First-principles data

Tl4(CO3)F2 [Cm]
functional: DFT (r2SCAN)
net magnetic moment μ: 0.00 μB/atom

TiBrClF [P42mc]
functional: r²SCAN+rVV10
remark: the magnetic order is undecided
maximum magnetic moment on an individual atom: 0.67 Bohr magnetons
saturation magnetization: 0.13 T
energy of the lowest non-ferromagnetic order relative to the ferromagnetic state: 0.1 meV per magnetic atom

Cs3Au2I [Cmmm]
functional: r²SCAN+rVV10
average volume per atom: 40.5 Å³/atom

CH3NH3Br2 [P-1]
functional: r²SCAN+D4
net magnetic moment μ: 0.00 μB/atom

barium titanate (BaTiO3) [C2221]
functional: DFT (r2SCAN)
formation energy: -3.40 eV/atom
measured: BaTiO3 (P4mm): formation enthalpy -1660 kJ/mol (298 K, Barin's thermochemical tables)

CrRuF8 [P-1]
functional: r²SCAN+U
maximum magnetic moment on an individual atom: 1.73 Bohr magnetons
saturation magnetization: 0.00 T
energy of the lowest non-ferromagnetic order relative to the ferromagnetic state: -20 meV per magnetic atom

scheelite-type cesium pertechnetate [I41/a]
functional: DFT (r2SCAN)
average volume per atom: 21.3 Å³/atom

Cu2SnS3 [Cc]
functional: DFT (r2SCAN)
modulus of elasticity in shear: 29 GPa
tensile modulus: 78 GPa

RhZrTe [F-43m]
functional: DFT-PBE
average volume per atom: 21.6 Å³/atom

VSiC2 [R-3m]
functional: DFT (r2SCAN)
net magnetic moment μ: 0.16 μB/atom

PdSiBr7 [P-1]
functional: DFT (r2SCAN)
theoretical energy band gap: 0.58 eV

Ta2FeB2 [P4/mbm]
functional: DFT-PBE
bulk modulus B: 265 GPa

Li4CrO4 [Cmcm]
functional: DFT (r2SCAN)
remark: the magnetic order is undecided
maximum magnetic moment on an individual atom: 1.51 Bohr magnetons
saturation magnetization: 0.00 T
energy of the lowest non-ferromagnetic order relative to the ferromagnetic state: 0.0 meV per magnetic atom

Na2CuAlP2 [P-4m2]
functional: DFT (r2SCAN)
D_calc: 3.09 g/cm³
E_hull (compound itself excluded from the hull): 12 meV/atom
E_coh per atom: 3.30 eV/atom

Cs3Fe2Te4F [Imm2]
functional: r²SCAN+rVV10
D_calc: 4.96 g/cm³
E_hull (compound itself excluded from the hull): 97 meV/atom
E_coh per atom: 3.33 eV/atom

Na2(OH)Br [P21/m]
functional: DFT-PBE
D_calc: 2.26 g/cm³
E_coh per atom: 3.19 eV/atom

Mn2FeCl6 [Pnnm]
functional: a study of an altermagnet's splitting in HSE06 (with r²SCAN's k-mesh correction)
remark: from a coarse k-mesh
HSE06 mean altermagnetic band splitting: 0.099 eV

NiMnS2 [P3m1]
functional: DFT (r2SCAN)
net magnetic moment μ: 0.00 μB/atom

iron phosphate (FePO4) [I-4]
functional: r²SCAN+U
average volume per atom: 16.6 Å³/atom
measured: FePO4 (P3121): volume 13.73 Å³/atom (diffraction)

Tl3Mo2F9 [R3m]
functional: r²SCAN+U
maximum magnetic moment on an individual atom: 1.64 Bohr magnetons
saturation magnetization: 0.00 T
energy of the lowest non-ferromagnetic order relative to the ferromagnetic state: -51 meV per magnetic atom

KZnBi [P63/mmc]
functional: r²SCAN+rVV10
net magnetic moment μ: 0.00 μB/atom

La2MnPdO6 [P21/c]
functional: r²SCAN+U
D_calc: 7.02 g/cm³
E_hull (compound itself excluded from the hull): 49 meV/atom

rocksaline MgMoN2
functional: DFT-PBE
D_calc: 6.28 g/cm³
E_coh per atom: 5.47 eV/atom

AgPdCrF6 [Cm]
functional: r²SCAN+U
net magnetic moment μ: 0.00 μB/atom